## NdSBr (space group P4/nmm)
SevenNet-0 (machine-learned potential) results
formation energy: -1.87 eV/atom

## SbAlO3 (space group R3m)
MS2 results
remark: doubtful: it includes the strain energy of another functional's geometry
formation energy: -2.26 eV/atom

## Ag2SbF8 (space group C2/m)
OFR2 results
remark: doubtful: it includes the strain energy of another functional's geometry
formation energy: -1.71 eV/atom

## ordered Hf0.5Zr0.5Co2 (space group P-3m1)
MACE-MPA-0 (machine-learned potential) results
formation energy: -0.33 eV/atom

## SrMnSeO6 (space group P312)
LDA results
remark: doubtful: it includes the strain energy of another functional's geometry
formation energy: -1.92 eV/atom

## WTi8 (space group I4/mmm)
HSE06 results
remark: doubtful: it includes the strain energy of another functional's geometry
formation energy: 0.16 eV/atom

## Ta2V3N5 (space group P-6m2)
SevenNet-l3i5 (machine-learned potential) results
formation energy: -0.95 eV/atom

## LiNi2As2 (space group I4/mmm)
r2SCAN results
formation energy: -0.42 eV/atom

## Sn4Ge5Si5 (space group R3m)
vdW-DF2 results
formation energy: 0.13 eV/atom

## PbGe3 (space group R3m)
PBEsol results
formation energy: 0.20 eV/atom

## Re2Sn3Te10 (space group P-3m1)
LDA results
remark: doubtful: it includes the strain energy of another functional's geometry
formation energy: 0.11 eV/atom

## Ba4Pd2Au (space group R-3m)
PET-OMAD-S (machine-learned potential) results
formation energy: -0.44 eV/atom

## Sr4Ni3PdIn4 (space group Pm)
r2SCAN results
formation energy: -0.38 eV/atom

## Ca2MnCl6 (space group R-3)
BEEF-vdW results
formation energy: -2.15 eV/atom

## SrP (space group P6_3/mmc), input structure: wurtzite (B4)
LDA results
remark: doubtful: it includes the strain energy of another functional's geometry
formation energy: -0.45 eV/atom

## Ti2Al3Co3 (space group R-3m)
BEEF-vdW results
formation energy: -0.33 eV/atom

## platinum ditelluride (PtTe2) (space group P6_3mc)
SCAN results
remark: doubtful: it includes the strain energy of another functional's geometry
formation energy: -0.52 eV/atom
experiment: PtTe2 (P-3m1): formation enthalpy = -81 kJ/mol (powder, 298.15 K, calorimetry)

## potassium trichlorocuprate(I) (K2CuCl3) (space group I4/mmm)
HSE06 results
formation energy: -1.45 eV/atom

## AgIn (space group R-3m)
r2SCAN results
formation energy: 0.02 eV/atom

## VMo3Au2 (space group P1)
HSE06 results
formation energy: 0.15 eV/atom

## Mg2SnBeSe4 (space group C2/m)
PBEsol results
formation energy: -0.71 eV/atom

## MgMn2SSe2 (space group Imm2)
HSE06 results
remark: not the ground state
formation energy: -1.20 eV/atom

## Y2Ag2Cd3 (space group C2/m)
PBEsol results
formation energy: -0.32 eV/atom

## Mo4GeC2As (space group P-6m2)
PBEsol results
formation energy: -0.16 eV/atom